Computed values

Q: What does optB88-vdW give for monoclinic ordered Sc0.8Al0.2N (C2/m, No. 12) (remark: doubtful: it includes the strain energy of another functional's geometry)?
A: The enthalpy of formation is -2.2 eV per atom.

Task: estimate the PBE result for CuNbO3 (R-3c) (remark: doubtful: it includes the strain energy of another functional's geometry).
Answer: enthalpy of formation -1.9 eV per atom

Task: estimate the PET-MAD-S 1.6 (machine-learned potential) result for monoclinic OsRuAs4 (P2/m, No. 10).
Answer: enthalpy of formation -0.4 eV per atom

Q: What does r2SCAN give for hexagonal ordered Sn0.5Ge0.5 (P6_3mc, No. 186)?
A: The enthalpy of formation is 0.0 eV per atom.

Task: estimate the PBE result for tetragonal ruthenium(IV) oxide (P4_2/mnm, No. 136) (remark: doubtful: it includes the strain energy of another functional's geometry).
Answer: enthalpy of formation -1.0 eV per atom
In the lab, it shows a formation enthalpy of -305.1 kJ/mol, or -1.054 eV/atom (298 K, Kubaschewski thermochemical tables).

Task: estimate the PBE result for tetragonal NaHgSc2Te4 (P4/mmm, No. 123).
Answer: enthalpy of formation -0.8 eV per atom

Q: What does PBEsol give for monoclinic VNbS4 (P2/m, No. 10)?
A: The enthalpy of formation is -0.9 eV per atom.

Q: What does PBEsol give for orthorhombic ordered GeS0.25Se0.75 (Pmm2, No. 25) (remark: doubtful: it includes the strain energy of another functional's geometry)?
A: The enthalpy of formation is -0.2 eV per atom.

Task: estimate the PET-MAD-S 1.6 (machine-learned potential) result for Hg2PCl (R3m).
Answer: enthalpy of formation -0.2 eV per atom

Q: What does r2SCAN give for rhombohedral InGaPAs (R3m, No. 160)?
A: The enthalpy of formation is -0.4 eV per atom.

Task: estimate the vdW-DF2 result for trigonal ordered In0.5Ga0.5N (P3m1, No. 156).
Answer: enthalpy of formation -0.2 eV per atom

Q: What does LDA give for hexagonal CoCu2Sn (P-6m2, No. 187) (remark: not the ground state)?
A: The enthalpy of formation is 0.5 eV per atom.

Q: What does PBE give for cubic LiIrAl2 (Fm-3m, No. 225)?
A: The enthalpy of formation is -0.7 eV per atom.

Q: What does PBE give for rhombohedral Er2Ti2Ni15 (R-3m, No. 166)?
A: The enthalpy of formation is -0.3 eV per atom.

Task: estimate the PET-OMat-S (machine-learned potential) result for orthorhombic NbVCN (Pmm2, No. 25).
Answer: enthalpy of formation -0.7 eV per atom

Q: What does PBE give for orthorhombic VOSe (Cmmm, No. 65) (remark: doubtful: it includes the strain energy of another functional's geometry)?
A: The enthalpy of formation is -1.4 eV per atom.

Q: What does PET-OMat-S (machine-learned potential) give for 4H-zinc sulphide (P6_3mc, No. 186) (initial structure: P63mc, variant 1)?
A: The enthalpy of formation is -0.8 eV per atom.
Measurements on ZnS (F-43m) find a formation enthalpy of -206.1 kJ/mol.

Q: What does PET-OMAD-S (machine-learned potential) give for tetragonal BaZrAg2Sb4 (P4mm, No. 99)?
A: The enthalpy of formation is -0.5 eV per atom.

Task: estimate the LDA result for rhombohedral ScZnInO4 (R3m, No. 160).
Answer: enthalpy of formation -2.5 eV per atom

Task: estimate the LDA result for trigonal Al2B2N3Sb (P3m1, No. 156) (remark: doubtful: it includes the strain energy of another functional's geometry).
Answer: enthalpy of formation -0.8 eV per atom

Task: estimate the PBE result for tetragonal niobium phosphide (I4_1md, No. 109).
Answer: enthalpy of formation -1.0 eV per atom

Q: What does PBE give for AuCu (P-6m2)?
A: The enthalpy of formation is 0.0 eV per atom.
Measurements on AuCu (phase not stated) find a formation enthalpy of -4.46 kcal/mol (298.15 K).

Task: estimate the MACE-MPA-0 (machine-learned potential) result for cubic AlSbO3 (Pm-3m, No. 221).
Answer: enthalpy of formation -2.0 eV per atom

Q: What does PET-MAD-S 1.6 (machine-learned potential) give for trigonal Mg6S5Se (P3m1, No. 156)?
A: The enthalpy of formation is -1.6 eV per atom.

Q: What does PBE give for rhombohedral Ir3Cu3Al2 (R-3m, No. 166)?
A: The enthalpy of formation is -0.1 eV per atom.

Task: estimate the PBEsol result for LiAuS2 (P1) (remark: doubtful: it includes the strain energy of another functional's geometry).
Answer: enthalpy of formation -0.4 eV per atom

Q: What does MACE-MPA-0 (machine-learned potential) give for orthorhombic Ge2O3 (Cmcm, No. 63) (remark: doubtful: it includes the strain energy of another functional's geometry)?
A: The enthalpy of formation is -1.5 eV per atom.

Q: What does AM05 give for orthorhombic Zr2TiVSi4 (Pmm2, No. 25)?
A: The enthalpy of formation is -0.6 eV per atom.

Task: estimate the r2SCAN result for trigonal magnesium silicon arsenide (P3m1, No. 156).
Answer: enthalpy of formation -0.2 eV per atom

Q: What does PBE give for trigonal WMo2 (P-3m1, No. 164) (remark: doubtful: it includes the strain energy of another functional's geometry)?
A: The enthalpy of formation is 0.0 eV per atom.

Q: What does PET-OMat-S+D3(BJ) (machine-learned potential) give for monoclinic CuSbCl4 (C2/m, No. 12)?
A: The enthalpy of formation is -0.8 eV per atom.

Task: estimate the PBEsol result for rhombohedral ZrSn3S8 (R-3m, No. 166) (remark: doubtful: it includes the strain energy of another functional's geometry).
Answer: enthalpy of formation -0.7 eV per atom